Simulation summary

Compound  Symmetry  Case  Functional  Remark  Result  observed
ZrCu2Hg  Fm-3m  -  PET-MAD-S 1.6 (machine-learned potential)  -  E_f -0.14 eV per atom  -
Mo4N3  I4/mmm, tetragonal  lattice parameters set to Nb4N3 values  PBEsol  -  electronic density of states near the Fermi level (within about 0.2 eV) 0.997 states/eV per atom  -
Ge2N2O  Cmc2_1, orthorhombic  +3% [010] uniaxial strain  r2SCAN+D3(BJ)-ATM  -  cell volume per atom 14.0 Å³/atom  unstrained Ge2N2O (Cmc21): volume 13.68 Å³/atom (diffraction)
InBPSb  R3m, rhombohedral  -1% [0001] uniaxial strain  B1WC  -  calculated minimum direct energy gap 1.386 eV  -
ZrTaRu  I4mm  -  PBEsol  -  E_f -0.36 eV per atom  -
yttrium orthoaluminate  Imma, orthorhombic  -  r²SCAN  -  a 5.203 Å; lattice constant b 7.417 Å; lattice parameter c 5.243 Å; density ρ 5.380 g/cm3; average nearest-neighbor distance 1.956 Å  YAlO3 (orthorhombic perovskite, Pnma): density 5.35 g/cm³
SrPbSO6  P312, trigonal  -  LDA  doubtful  reciprocal of the direction-averaged inverse hole effective mass 3.959 m₀  -
CoPdCu2N  P4/mmm  -1.5% biaxial strain in the (001) plane  PBEsol  -  softest optical mode frequency at q = 0 (negative if unstable) 130.1 cm^-1  -